Simulation summary

Measurements on SrY2O4 (Pnma) find a volume of 14.58 Å³/atom (diffraction). Calculations on orthorhombic SrY2O4 in Cmcm, No. 63 with PBEsol yield an atomic volume of 14.6 Å³ per atom.
Calculations on monoclinic Ga2PSb in Cm, No. 8 with PBEsol yield a ΔEf of -0.22 eV/atom.
Calculations on tetragonal Rb2CdGeS4 in I-4, No. 82 with MACE-MPA-0 (machine-learned potential) yield an atomic volume of 29.3 Å³ per atom.
Calculations on tetragonal Sc2PdAg in P4/mmm, No. 123 with MACE-MPA-0 (machine-learned potential) yield an atomic volume of 19.3 Å³ per atom.
With r2SCAN, we obtain for monoclinic Sn2Si3Se6 in C2, No. 5 (remark: without LO-TO splitting) an ω_max(Γ) of 304 cm^-1.
Calculations on BaRuN in P42/mmc with r2SCAN yield a calculated band gap of 0.00 eV.
With PET-OMat-S (machine-learned potential), we obtain for orthorhombic ZrCu2Ni2Ga in Imm2, No. 44 a ΔEf of -0.32 eV/atom.
With MACE-MPA-0 (machine-learned potential), we obtain for GdSc4 in I4/mmm (remark: not the ground state) a shear modulus (VRH average) of 23.42 GPa, a modulus of elasticity (Hill average) of 60.06 GPa, a second-order elastic constant C11 of 88.80 GPa, a second-order elastic constant C12 of 14.72 GPa, a second-order elastic constant C13 of 39.00 GPa and a second-order elastic constant C33 of 52.75 GPa.
Calculations on TiSi2C3 in P3m1 (at 20 GPa) with r²SCAN0 yield a calculated minimum direct band gap of 2.908 eV.
With MACE-MPA-0+D3(BJ) (machine-learned potential), we obtain for monoclinic Ga2ZnSnN4 in Pm, No. 6 a bulk modulus B0 of 154 GPa.
With PBEsol, we obtain for hexagonal RbAgS in P-6m2, No. 187 a bulk modulus B0 of 37 GPa.
With r2SCAN, we obtain for orthorhombic CsRb2KF4 in Imm2, No. 44 (remark: doubtful) a mh* (harmonic average over directions) of 3.445 mₑ.
Experimentally, unstrained SiC (3C, F-43m) has a smallest direct gap of 6.0 eV (298 K). With optB86b-vdW, we obtain for 10H-SiC in P3m1, No. 156 (+0.5% biaxial strain in the (10-10) plane) a calculated minimum direct band gap of 3.134 eV.
Calculations on monoclinic MoO2I2 in C2/c, No. 15 (at 6 GPa) with PBEsol+DMFT yield a maximum PM-phase persistent d-shell moment of 0.065 Bohr magnetons, a max. instantaneous d moment of 1.636 Bohr magnetons and a ratio of the quasiparticle effective mass to the band mass of 1.038.
With r2SCAN, we obtain for MgGeP2O8 in C2/m (-1% uniaxial strain along [001]) a lowest zone-centre optic mode frequency (negative when imaginary) of 167.0 cm^-1, an average high-frequency dielectric constant of 2.918 and a long-wavelength index of refraction (isotropic average) of 1.708.
With LDA, we obtain for orthorhombic NbZr3C4 in Pmmm, No. 47 a density of electronic states g(E) within roughly 0.2 eV on either side of the Fermi level of 0.244 states/eV per atom.
With r²SCAN+rVV10, we obtain for HfZrS2Te2 in P-3m1 a ΔEf of -1.39 eV/atom.
Calculations on triclinic Pb4S7O in P1, No. 1 with r2SCAN (remark: doubtful: the cell and its end members may not have kept one structure) yield a mixing energy relative to PbO2 and PbS2 in the Pbcn structure of -6.093 meV atom⁻¹.
With r2SCAN, we obtain for triclinic Ta3Nb5AlGaGe2 in P1, No. 1 a crystallographic density Dx of 10.19 g/cm3, a mean nearest-neighbor separation of 2.652 Å, an a-axis length of 5.174 Å, a b-axis lattice constant of 6.274 Å, a c-axis lattice parameter of 6.274 Å and an average distance from Ta to its 15 nearest neighbors of 3.074 Å.
Calculations on tetragonal TiRh2Pd in P4/mmm, No. 123 with PBEsol yield a lowest zone-centre optic mode frequency (negative when imaginary) of 152.1 cm^-1, a phonon-limited basal-plane resistivity at 300 K of 12.41 μΩ cm, a phonon-limited resistivity along the c axis at 300 K of 13.31 μΩ cm, a λ of 0.312 and an electron mean free path at 300 K of 7.282 nm.
Calculations on cubic Ba4Cu in Pm-3m, No. 221 with vdW-DF-C09 yield an atomic volume of 45.9 Å³ per atom.
Calculations on rock-salt MgSe (-3% uniaxial strain along [111], other dimensions held) with r2SCAN yield an energy relative to the unstrained structure of 7.916 meV atom⁻¹ and a σ_uniaxial (tensile > 0) of -4.166 GPa.
With PET-MAD-S 1.6+D3(BJ) (machine-learned potential), we obtain for stannite-type Cu2HgSnSe4 a lowest zone-centre optic mode frequency (negative when imaginary) of 37.11 cm^-1.
With r2SCAN, we obtain for brownmillerite-type Sr2In2O5 (-2.4% biaxial strain in the (100) plane) a lowest zone-centre optic mode frequency (negative when imaginary) of 40.86 cm^-1, an average high-frequency dielectric constant of 3.850 and a long-wavelength index of refraction (isotropic average) of 1.962.
Calculations on orthorhombic Cu2RhAl3 in Cmmm, No. 65 with PET-OMat-S (machine-learned potential) (remark: without LO-TO splitting) yield an ω_max(Γ) of 320 cm^-1.
In the lab, TiSe (P63/mmc) shows a = 3.572, c = 6.205 Å (NiAs type). Calculations on TiSe in P63/mmc with PBEsol yield an a-axis length of 3.357 Å, a c-axis lattice parameter of 6.755 Å, a crystallographic density Dx of 6.389 g/cm3, a mean nearest-neighbor separation of 2.571 Å and an average distance from Ti to its 6 nearest neighbors of 2.571 Å.
With PBEsol, we obtain for hexagonal NiCo2SiGe in P-6m2, No. 187 an intrinsic resistivity at 300 K of 15.2 μΩ cm.
With PBEsol, we obtain for orthorhombic NbAu2 in Immm, No. 71 an isotropic Poisson ratio (VRH) of 0.356, a polycrystalline longitudinal sound velocity of 4.249 km s⁻¹, a speed of sound (shear waves, polycrystal) of 2.010 km s⁻¹ and a Debye characteristic temperature from elastic data of 262.7 K.
With r²SCAN+D3(BJ)-ATM, we obtain for orthorhombic RbCsAuBi in Ama2, No. 40 a lowest zone-centre optic mode frequency (negative when imaginary) of 26.05 cm^-1.
With PBEsol, we obtain for tetragonal HfRu2P2 in I4/mmm, No. 139 a bulk modulus B0 of 237 GPa.
Calculations on tetragonal LiO in P42/mnm, No. 136 (+1.6% uniaxial strain along [100]) with BLYP yield an energy relative to the unstrained structure of 0.098 meV atom⁻¹ and a σ_uniaxial (tensile > 0) of 0.265 GPa.
Calculations on tetragonal SrHgF4 in P4/mmm, No. 123 (on the lattice of CaHgF4) with AK13 yield a median energy of optical transitions of 13.77 eV.